DFT results

- Mg2Ir5AlB2 (P4/mbm), (311) surface: r2SCAN surface energy γ 2.38 J m-2
- In<sub>4</sub>GeS<sub>4</sub> (#205), Cd<sub>In</sub> center: the study of a defect (r²SCAN, against HSE06's band edges, with one trapped carrier's self-interaction removed) E<sub>form</sub> (mid-gap Fermi level, growth conditions favoring the defect) 1.14 eV
- Fe<sub>6</sub>Si<sub>2</sub>B (#189), (11-21) face: BEEF-vdW, on RPBE's structures ΔE<sub>ads</sub> of O* (DFT, BEEF-vdW) -1.02 eV
- TaSn<sub>3</sub>Hf<sub>12</sub>O<sub>32</sub> (#1): r²SCAN0 atomic volume 12.0 Å3/atom
- Sn<sub>7</sub>SiO<sub>40</sub>S<sub>8</sub> (#2): r²SCANh magnetic moment per atom 0.00 Bohr magnetons per atom
- Au<sub>7</sub>MgBa<sub>12</sub> (#148): r2SCAN bulk modulus B<sub>0</sub> 15 GPa
- Pd2BiTe (P-6m2), (10-10) surface: RPA, on RPBE's structures RPA adsorption energy of OH 0.87 eV
- Lu2MnZrO6 (P21/c): r²SCAN+U atomic volume 12.4 Å3/atom
- MoSeS (#164): HSE06 calculated minimum direct energy gap 2.04 eV, calculated E<sub>g</sub> (with SOC) 1.23 eV [lab value: MoSeS (Janus 1H monolayer, P3m1): optical gap 1.75 eV (monolayer, 77 K, photoluminescence)]
- WCr<sub>7</sub>Cs<sub>24</sub>O<sub>28</sub> (#1): HSE06 calculated bandgap energy 2.18 eV
- InAu<sub>14</sub>Mg (#38), (211) face: r2SCAN surface energy γ 0.82 J m-2
- CaSr<sub>3</sub>O<sub>4</sub> (#221), (100) face: r2SCAN (remark: with the NH3 split) NH<sub>3</sub> adsorption energy at a metal or metalloid cation site -0.61 eV
- DyOBr (#166): DD-r²SCANH (remark: 4f levels left out) E<sub>g</sub>^dir − E<sub>g</sub> (DD-r2SCANH) 0.44 eV
- ZrCaP<sub>2</sub> (#166): r2SCAN calculated bandgap energy 0.00 eV
- TaSe3 (P21/m), (20-1) surface: r²SCAN+D4 surface energy γ 0.23 J m-2
- MgBa<sub>2</sub>Te<sub>3</sub> (#62): r²SCAN+rVV10 mass density 5.08 g cm⁻³, E<sub>compound</sub> − E<sub>competing</sub> phases -7 meV atom⁻¹, cohesive energy E<sub>c</sub> 4.06 eV/atom